Calculated properties

| Formula | Symmetry | Case | Functional | Remark | Result | experimental value |
|---|---|---|---|---|---|---|
| tetragonal CrNi5Zn4 | P4/mmm | - | HSEsol | - | calculated band gap 0.00 eV | - |
| tetragonal Sc2AlN3 | I4/mmm | - | evGW0@r2SCAN | - | calculated band gap 1.15 eV | - |
| TiVPt6 | P4/mmm | - | PBEsol+DMFT | - | largest screened d-shell local moment in the paramagnetic phase 1.581 μ_B; instantaneous d-shell moment (maximum over sites) 2.301 μ_B | - |
| rhombohedral BaGe7P12 | R-3 | Pb atom occupying a P lattice site (site 1 of 2), 1 in every 24 substituted | DFT-PBEsol | - | substitution energy 1.26 eV | - |
| cubic lutetium dodecaboride (LuB12) | Fm-3m | (001)-oriented surface, film thickness 3.7 Å | DFT-PBEsol | - | work function 5.90 eV | LuB12 (phase not stated): work function = 4.3 eV (compact sample, effective value at 1900 K, thermionic emission) |
| monoclinic Ti3SnC | C2/m | Ta atom occupying a Ti lattice site (site 2 of 2), 1 in every 18 substituted | DFT-r2SCAN | - | electronic DOS in a window of about ±0.4 eV centered on the Fermi energy 0.865 states/eV per atom | - |
| Cu2ZnSiSe4 | Pmn21 | - | evGW0@r2SCAN | - | calculated largest energy gap near the Fermi level 1.244 eV; calculated gap between the highest occupied and lowest unoccupied levels 1.244 eV | band gap = 2.2 eV (wurtz-stannite, indirect, E parallel to c, extrapolated to 0 K) |
| rhombohedral PtNi3(11-20) surface | R-3m | film thickness 3.9 Å | PBEsol+SOC | - | magnetization M 0.63 μ_B/atom | - |
| Y2Sc5AlN8 | C2/m | P substituting for N (next to 4 Sc and 2 Y), 1 in 16 | DFT (LDA) | - | calculated gap between the highest occupied and lowest unoccupied levels 0.000 eV | - |
| VRu4Ge3 | I4/mmm | (100) surface, 4.2 Å film | DFT-PBEsol | - | magnetization M 0.00 μ_B/atom | - |
| monoclinic Li8Pb3 | C2/m | - | DFT-PBEsol | - | E_form -0.36 eV/atom | - |
| rhombohedral Fe8Al3 | R-3m | - | DFT-PBEsol | - | C13 75.89 GPa; C33 380.9 GPa; C44 72.30 GPa; max. atomic spin moment ms 2.353 μ_B; Voigt-Reuss-Hill Poisson ratio ν_VRH 0.295; longitudinal sound velocity vl (polycrystalline) 6.433 km/s | - |
| monoclinic RbAlS2 | C2/c | - | PBEsol+D3 | - | electron effective mass 0.31 m0 | - |
| MgHg4O5 | I4/m | - | vdW-DF-C09 | - | calculated band gap 0.00 eV | - |
| hexagonal CaVB4(11-20) surface | P6/mmm | film thickness 9.1 Å | DFT-r2SCAN | - | electronic DOS in a window of about ±0.2 eV centered on the Fermi energy 0.329 states/eV per atom | - |
| monoclinic silver selenite (Ag2SeO3) | P21/c | P atom occupying an O lattice site (site 3 of 3), 8.33% P substitution | DFT-HSE06 | doubtful: the cells may be in different spin or electronic states, so their differences needn't come from the stated change | calculated largest energy gap near the Fermi level 2.076 eV; calculated gap between the highest occupied and lowest unoccupied levels 0.000 eV | undoped Ag2SeO3 (P21/c): band gap = 3.72 eV (powder, diffuse reflectance) |
| SrCo2PAs | I4mm | - | DFT-PBEsol | - | cell volume per atom 16.6 Å³/atom | - |
| monoclinic Y2Sc4InN7 | C2/m | neutral vacancy on the Y sublattice, pure-element reservoirs, 42-atom supercell | MACE-MPA-0 (machine-learned potential) | - | formation energy E_f 6.48 eV | - |
| orthorhombic indium arsenate (InAsO4) | Cmcm | neutral vacancy on the In sublattice, supercell of 36 atoms | DFT-HSE06 | - | calculated gap between the highest occupied and lowest unoccupied levels 1.797 eV; M_tot per cell 3 μ_B; max. atomic spin moment ms 0.759 μ_B | - |
| Cu2Al2S2TeSe | Pm | - | DFT-PBEsol | - | E_form -0.56 eV/atom | - |
| cubic YFe4P12 | Im-3 | Se atom occupying a P lattice site, 4.17% Se substitution | DFT-PBEsol | - | electronic DOS in a window of about ±0.4 eV centered on the Fermi energy 0.448 states/eV per atom | - |
| hexagonal BaCu2Al3 | P6/mmm | Pd atom occupying a Cu lattice site, 1 in every 12 substituted | DFT-PBEsol | - | substitution energy -1.18 eV | - |
| monoclinic tungsten diboride (WB2) | C2/m | - | SevenNet-l3i5 (machine-learned potential) | - | cell volume per atom 9.3 Å³/atom | WB2 (P6/mmm): volume = 8.03 Å³/atom (diffraction) |
| Heusler FeCo2Ge | Fm-3m | - | DFT-r2SCAN | doubtful | spin polarisation near the Fermi level 23.89 % | - |